[r²SCAN] hexagonal HfZrN2 in P-6m2, No. 187: density of states within about 0.2 eV of the Fermi level = 0.258 states/eV per atom, mean Fermi velocity = 4.812 10⁵ m/s, shear modulus (Hill average) = 159.7 GPa, Young's modulus (Hill average) = 399.4 GPa, elastic constant C11 = 523.6 GPa, elastic constant C12 = 151.5 GPa
[GGA-PBEsol] tetragonal YBi2O4Cl in P4/mmm, No. 123 (remark: doubtful): lattice thermal conductivity along the c axis at 300 K = 1.238 W/(m K)
[LDA] galena (lead sulphide) in Fm-3m, No. 225: Poisson's ratio (Hill average) = 0.275, longitudinal speed of sound in a polycrystal = 3.734 km/s, transverse speed of sound in a polycrystal = 2.079 km/s, elastic Debye temperature = 235.9 K [measured: Poisson's ratio 0.27 (polycrystal, PECS sintered), longitudinal speed of sound 3.65 km/s (from the elastic moduli and density), transverse speed of sound 1840 m/s, or 1.84 km/s (cubic, 298 K), Debye temperature 225 K (cubic NaCl, calorimetric, 3-D Debye fit to heat capacity, 50 K to room temperature)]
[r²SCAN+rVV10] rhombohedral potassium metaniobate: theoretical smallest direct gap = 3.528 eV